Q: What does PBE+D3(BJ) give for YAuH2F2 in R3m?
A: The density is 5.860 g/cm³, the mean distance to the nearest neighbour is 2.066 Å, the lattice constant a is 3.547 Å, the lattice constant c is 25.43 Å and the mean distance from the Y site to its 7 nearest neighbours is 2.146 Å.

Task: estimate the DFT-PBEsol result for tetragonal BTO ((110) in-plane biaxial strain of +1%).
Answer: volume 12.9 Å³ per atom
Experimentally, unstrained BaTiO3 (P4mm) has a volume of 12.86 Å³/atom (diffraction).

Q: What does DFT (LDA) give for MnFe2Pt2Ni7 in Pmmm (remark: doubtful: it includes the strain energy of another functional's geometry)?
A: The energy of formation is -0.06 eV per atom.

Q: What does EAM (force field) give for CoFeNiPt in Pmmm?
A: The shear modulus (Hill average) is 51.76 GPa and the Young's modulus (Hill average) is 142.1 GPa.

Q: What does DFT-r2SCAN give for magnesia in P42/mnm (at the lattice parameters of ZnO)?
A: The computed smallest direct gap is 4.149 eV.
When unstrained MgO (rock-salt, Fm-3m) is measured, the band gap is 7.8 eV (approximate).

Q: What does revPBE+U give for Sr3Ti2HfO9 in P4/mmm?
A: The computed smallest direct gap is 2.666 eV.

Task: estimate the DFT-PBE result for RuCo2NiSi8 in Cmmm (+2% biaxial strain in the (001) plane).
Answer: computed band gap 0.00 eV

Q: What does DFT-r2SCAN give for B2BaNi2O7 in Cmcm?
A: The net moment is 0.00 μB per atom.

Q: What does rev-vdW-DF2 give for GaGe2SbTe5 in P3m1 (under uniaxial strain of +2.4% in the [0001] direction, other dimensions fixed)?
A: The computed band gap is 0.00 eV.

Q: What does PET-OMAD-S (machine-learned potential) give for hafnium diselenide in P21/c?
A: The volume is 22.1 Å³ per atom.

Q: What does DFT-r2SCAN give for FeLa2O6Ti in P4/mmm?
A: The net moment is 0.39 μB per atom.

Q: What does WC give for Ag2Cu3InSn2 in Pm (pressure: 3 GPa)?
A: The density of states within about 0.2 eV of the Fermi level is 0.337 states/eV per atom.